{"compound": "ordered Sn0.5Ge0.5Te", "space_group": "P4/mmm", "method": "PET-OMAD-S (machine-learned potential)", "bulk modulus K [GPa]": 48}
{"compound": "Rb2TeCl6", "space_group": "Fm-3m", "method": "MACE-MPA-0 (machine-learned potential)", "bulk modulus K [GPa]": 8}
{"compound": "InGa3Al2P6", "space_group": "P-4m2", "method": "PET-OMat-S (machine-learned potential)", "bulk modulus K [GPa]": 75}
{"compound": "Cu3Al2S6", "space_group": "R3", "method": "SevenNet-l3i5 (machine-learned potential)", "bulk modulus K [GPa]": 46}
{"compound": "ordered Ta0.2Nb0.8N", "space_group": "C2/m", "method": "PET-OMat-S (machine-learned potential)", "bulk modulus K [GPa]": 277}
{"compound": "CrV4TaO12", "space_group": "Cmmm", "method": "PET-OMat-S (machine-learned potential)", "bulk modulus K [GPa]": 217}
{"compound": "Al2InGaO6", "space_group": "R3", "method": "MACE-MPA-0+D3(BJ) (machine-learned potential)", "bulk modulus K [GPa]": 207}
{"compound": "In2AlP3", "space_group": "I-4m2", "system": "with the lattice vectors of In2AlAs3", "method": "PBEsol", "bulk modulus K [GPa]": 43}
{"compound": "WNbS2Se2", "space_group": "P3m1", "method": "GFN1-xTB (tight binding)", "remark": "doubtful: it relaxed to a cell whose proportions differ from the given one's by over 8%", "bulk modulus K [GPa]": 56}
{"compound": "HgSrN", "space_group": "P42/mmc", "method": "PBE", "bulk modulus K [GPa]": 50}
{"compound": "Th2InH4", "space_group": "I4/mcm", "method": "MACE-MPA-0 (machine-learned potential)", "bulk modulus K [GPa]": 100}
{"compound": "hcp Rh", "method": "r2SCAN", "bulk modulus K [GPa]": 282, "lab value": "Rh (fcc, Fm-3m): bulk modulus = 264 GPa (ultrasound)"}
{"compound": "ordered Ga0.75Al0.25P", "space_group": "P-4m2", "method": "PET-MAD-S 1.6 (machine-learned potential)", "bulk modulus K [GPa]": 79}
{"compound": "ZrGeO4", "space_group": "Cmmm", "method": "PBE", "bulk modulus K [GPa]": 198, "lab value": "ZrGeO4 (I41/a): bulk modulus = 238 GPa"}
{"compound": "Se", "space_group": "Pm-3m", "method": "CHGNet 0.3.0 (machine-learned potential)", "bulk modulus K [GPa]": 90, "lab value": "Se (hexagonal, P3121): bulk modulus = 9.1 GPa (298 K)"}
{"compound": "rock-salt HfC", "space_group": "Fm-3m", "method": "SevenNet-l3i5 (machine-learned potential)", "bulk modulus K [GPa]": 242, "lab value": "bulk modulus = 241 GPa (298 K)"}